Calculated properties

rock-salt CdO(0 0 1), 14.1 Å thin film / optB86b-vdW (remark: doubtful: it includes the strain energy of another functional's geometry) / surface energy: 0.82 J m⁻²; vs measured: CdO (Fm-3m): mean surface energy 0.5 J/m² (rough surface enthalpy from heat of dissolution of powder, heat of solution calorimetry)
Ba₂AlAs, (010) slab, about 8 Å thick, orientation given in the ordered crystal's axes, with indium in place of the outermost aluminum / DFT (PBE) / mean NN distance: 3.062 Å / height difference Δz between the highest and lowest atoms: 5.548 Å / distance from a substituted site to the nearest host atom in the film: 2.777 Å
MgZnSe2 in R-3m, (10-10) surface, 5.5 Å film / DFT (PBEsol) / calculated E_g (direct): 1.107 eV
Mn₃Fe₃SbP₂ in P6̄, hexagonal / DFT-LDA (remark: doubtful: it includes the strain energy of another functional's geometry) / formation energy: -0.30 eV per atom
Ta₂O₅(0 1 0) in Pmmn, orthorhombic, 13.1 Å thin film / HSE06@PBE / conduction band minimum below the vacuum level: 3.91 eV; vs measured: Ta2O5 (phase not stated): electron affinity 3.3 eV
NbSeTe in P6̄m2, hexagonal / PBE+D3(BJ) / lattice parameter a: 3.500 Å / c lattice constant: 26.30 Å
Cd₄Se₃S in P4̄3m, cubic, neutral vacancy on the S sublattice (VS), supercell size: 32 atoms, reference: pure elements / r2SCAN meta-GGA (remark: doubtful: it includes the strain energy of another functional's geometry) / energy of formation: 3.22 eV
SnBiSbTe4 in R3m, sheet, 1 layer / r²SCAN+rVV10 (remark: doubtful) / IP: 5.10 eV
MgGeO3 in C2/m, (001) surface, 11.9 Å film / HSE06@PBE / calculated E_g (direct): 4.280 eV; vs measured: bulk MgGeO3 (Pbca): optical gap 5.68 eV (polycrystal, 295 K, diffuse reflectance)
GeNiSi(1 1 0) in F4̄3m, cubic, 7.9 Å thin film / DFT (PBEsol) (remark: doubtful: it includes the strain energy of another functional's geometry) / surface energy: 1.14 J m⁻²
NiAl₃ in R3̄m, rhombohedral, Al-site Cd (CdAl) (3-fold site), 3.7% Cd doping / DFT (PBE) / lattice parameter a: 2.869 Å / c lattice constant: 24.86 Å / average of the 3 shortest interatomic distances from the doping site: 2.656 Å / atomic volume change ΔΩ/Ω_0: 1.308 %
Cs2ZrBr3I3 in R3m, neutral Zr vacancy, 36-atom cell / DFT-LDA / total spin moment per cell: 2 Bohr magnetons / largest local spin magnetic moment μ_spin: 0.965 Bohr magnetons